Simulation summary

formula; space group; functional; result; expt.
MnCoGe; Pnma; r²SCAN; "avg. imaginary dielectric constant from band-to-band transitions (800–2500 nm) 29.4; average C_abs/V of a small sphere in water (λ = 700–1350 nm) 4.1 μm² per μm³; average C_abs/V of a small sphere in water (λ = 400–700 nm) 15.2 μm² per μm³"; -
Na3Se3Ti; C2/m; Meep, on r²SCAN+rVV10 with the gap of HSE06; "wire-grid PER at 193 nm 31.5 dB; WGP transmittance at 193 nm 29 %"; -
BSZr2; P6_3/mmc; r²SCAN; electrical resistivity of a square nanowire 8 nm wide at 300 K (r2SCAN) 30.0 micro-ohm cm; -
GeLi2Se4Zn; I-4; r²SCAN; total magnetic moment per atom 0.0 μ_B/atom; -
Cd5In5Mg2; C2/m; isotropic Eliashberg theory in r²SCAN; Tc obtained from the isotropic Eliashberg equations with the r²SCAN functional 2.1 K; -
ordered Ga0.5Al0.5Cl2; P2_1/c; HSE06; "calculated smallest direct gap 5.58 eV; density 2.15 g/cm3; decomposition energy (negative if stable) -17 meV per atom"; -
Ag2GeS3; Cmc21; HSE06+D3; "calculated smallest direct gap 1.95 eV; density 4.94 g/cm3; decomposition energy (negative if stable) 8 meV per atom"; smallest direct gap 2.13 eV (powder, UV-vis diffuse reflectance), density 4.828 g/cm³ (orthorhombic, calculated from lattice parameters, X-ray)
Fe2Ni3; I4/mmm; r²SCAN; total magnetic moment per atom 1.6 μ_B/atom; Fe0.4Ni0.6 (alloy, Fm-3m): saturation moment per atom 1.5 μB (magnetisation)